First-principles data

beta-SnSe, -0.75% equibiaxial strain in (010) by LAK => harmonic average of the effective mass of holes over crystal directions 0.116 m₀; vs measured: unstrained SnSe (orthorhombic Pnma (layered, black-phosphorus-like)): hole mass = 0.2 m_e (Shubnikov-de Haas oscillations)
NbN (space group Fm-3m) by r²SCAN => volume 11 Å^3/atom; vs measured: volume = 10.47 Å³/atom (diffraction)
Zr4Co7Ge6 (space group Im-3m, #229), ε_[110] = +0.5%, uniaxial by GGA-PBE => volume 14 Å^3/atom
Ba2In2O5 (space group Ima2), -1% uniaxial strain along [100] by GGA-PBEsol => strain energy per atom 0.510 meV/atom, uniaxial stress (+ tensile, − compressive) -0.884 GPa
PbBi2TiO6 (space group R3, #146) by PBE0 (remark: doubtful: the k-points may have missed a band edge, or a crossing of bands) => calculated E_g^dir 4.129 eV
TaTi4N5 (space group P-6m2) by PET-OMat-S (machine-learned potential) => G_VRH 176.2 GPa, Young's modulus E in the Hill approximation 433.8 GPa, elastic constant C11 518.8 GPa, elastic constant C12 124.8 GPa, elastic constant C13 111.0 GPa, elastic constant C33 700.8 GPa
Ta2Nb4Mn6Ni (space group R-3m, #166) by GGA-PBE => lattice parameter along the a axis 4.832 Å, c 27.38 Å
BN (space group Fmm2, #42) by rev-vdW-DF2 (remark: without LO-TO splitting) => highest Γ-point phonon frequency 1342 cm⁻¹; vs measured: BN (hexagonal, AA' stacking, P63/mmc): highest zone-centre phonon = 1366 cm⁻¹ (Raman spectroscopy)
ZrTiO4 (space group I-4m2, #119) by HSE => calculated E_g^dir 3.998 eV; vs measured: ZrTiO4 (alloy, Pbcn): band gap = 3.65 eV (diffuse reflectance at room temperature)
AlInGa2O6 (space group R3, #146), using the ScInGa2O6 cell parameters by GGA-PBEsol => m_e* 0.21 m₀
Hf5NbC3N3 (space group P3m1, #156), +0.5% equibiaxial strain in (0001) by GGA-PBE => relative change in the (0001) interplanar spacing -0.334 %
L12 Ni3Pt (space group Pm-3m) by vdW-DF2 => volume 13 Å^3/atom